Calculated properties

YScIn2N4 (Pmm2), -0.8% uniaxial strain along [100] by PET-OMat-S (machine-learned potential) → cell volume per atom 13.0 A^3/atom
Sc5Al2P7 (C2/m), -2% biaxial strain in the (010) plane by PET-OMAD-S (machine-learned potential) → cell volume per atom 17.0 A^3/atom
kesterite CZTSe by DFT-PBE → cell volume per atom 24.0 A^3/atom [measured: Cu2ZnSnSe4 (I-42m): volume 22.93 Å³/atom (diffraction)]
ZrTaNbN3 (C2/c), -0.5% uniaxial strain along [001] by DFT (LDA) → cell volume per atom 10.8 A^3/atom
Zr3NbTi4Si8 (Pmm2) by MACE-MPA-0 (machine-learned potential) → cell volume per atom 16.1 A^3/atom
hcp calcium, started as hcp by DFT-PBEsol → cell volume per atom 40.8 A^3/atom [measured: Ca (Fm-3m): volume 43.63 Å³/atom (299 K, diffraction)]
TiReTe4 (P-6m2), at 4 GPa by rev-vdW-DF2 → cell volume per atom 24.2 A^3/atom
α-platinum dioxide (P-3m1), +2.4% biaxial strain in the (0001) plane by DFT (LDA) → cell volume per atom 10.9 A^3/atom